## trigonal Ba2SrAs2 (P-3m1), -1.5% (0001) biaxial strain
PET-OMAD-S (machine-learned potential) results
strain energy per atom: 3.688 meV/atom
average of the two in-plane principal stresses (tension taken as positive): -1.219 GPa

## TaVSi2 (P2/m)
PET-OMAD-S (machine-learned potential) results
remark: without LO-TO splitting
highest optical phonon frequency at Γ: 413 cm⁻¹

## rhombohedral Al5P4As (R3m)
DFT (PBEsol) results
polycrystalline transverse sound velocity: 4.095 km/s
θD from the mean sound velocity: 492.7 K

## tetragonal PdNiGe (P4/nmm), +0.75% (110) biaxial strain
hybrid DFT (HSE06) results
V/N: 13.5 A^3/atom

## chalcopyrite CuBSe2, under biaxial strain of +1.5% in the (001) plane, other dimensions fixed
DFT (PBEsol) results
strain energy per atom: 5.147 meV/atom
average of the two in-plane principal stresses (tension taken as positive): 3.207 GPa

## rhombohedral Ga4P3As (R-3m)
hybrid DFT (HSE06) results
heat of formation: -0.02 eV atom⁻¹

## trigonal Pb2CdSe3 (P-3m1)
PET-OMAD-S (machine-learned potential) results
bulk modulus K: 54 GPa

## orthorhombic Cu2As (Immm)
hybrid DFT (HSE06) results
remark: doubtful: it includes the strain energy of another functional's geometry
heat of formation: -0.02 eV atom⁻¹

## rhombohedral Al2NP (R3m), -4.5% (0001) biaxial strain
DFT (PBEsol) results
min. optical phonon freq. at Γ (imag. as negative): 141.2 cm⁻¹

## P2O3 (R3m)
rev-vdW-DF2 results
V/N: 16.8 A^3/atom
experimental value: P2O3 (P21/m): volume = 16.60 Å³/atom (diffraction)

## SrAg2S2 (I41/amd), -1% uniaxial strain along [110]
hybrid DFT (HSE06) results
calculated band-gap energy: 3.02 eV

## rhombohedral MoSe2 (R-3m)
GFN1-xTB (tight binding) results
remark: doubtful: it relaxed to a cell whose proportions differ from the given one's by over 8%
V/N: 20.7 A^3/atom